{"compound": "BaCo2Si", "space_group": "P63/mmc", "system": "-1.2% biaxial strain in the (0001) plane", "method": "LDA", "calculated band gap [eV]": 0.0}
{"compound": "Co4AgRu5", "space_group": "P4/mmm", "system": "on the lattice of Co4AgAl5", "method": "PBEsol+DMFT", "calculated band gap [eV]": 0.0}
{"compound": "monoclinic Ca2CPNIBr", "space_group": "#6", "method": "vdW-DF-C09", "calculated band gap [eV]": 2.7}
{"compound": "Mn2CrGa3", "space_group": "P4/mmm", "method": "GGA-PBEsol", "remark": "not the ground state", "calculated band gap [eV]": 0.0}
{"compound": "tetragonal intermetallic Rh8Cu", "space_group": "#139", "system": "at 8 GPa", "method": "vdW-DF2", "calculated band gap [eV]": 0.0}
{"compound": "Ga5NAs2Sb2", "space_group": "R3m", "method": "HSE", "calculated band gap [eV]": 0.0}
{"compound": "orthorhombic perovskite CaVO3", "method": "HSEsol", "calculated band gap [eV]": 0.0}
{"compound": "γ-GaSe", "system": "+2.4% uniaxial strain along [1-100]", "method": "SOGGA", "calculated band gap [eV]": 0.7, "measured": "unstrained GaSe (R3m): band gap 2.1 eV (Photoluminescence)"}
{"compound": "hexagonal intermetallic MnFe", "space_group": "#187", "system": "P-6m2 order with 56% unlike pairs", "method": "EV93", "calculated band gap [eV]": 0.0}
{"compound": "trigonal Sn3Ge2Si7", "space_group": "#156", "system": "-2% biaxial strain in the (11-20) plane", "method": "r²SCAN+SOC", "remark": "doubtful: the gap is so narrow that the bands may be crossed or inverted", "calculated band gap [eV]": 0.0}
{"compound": "orthorhombic intermetallic NiRu3Co2", "space_group": "#38", "system": "+1.5% biaxial strain in the (100) plane", "method": "r²SCAN", "calculated band gap [eV]": 0.0}
{"compound": "rhombohedral CaZnSeTe", "space_group": "#160", "method": "HSE", "calculated band gap [eV]": 1.1}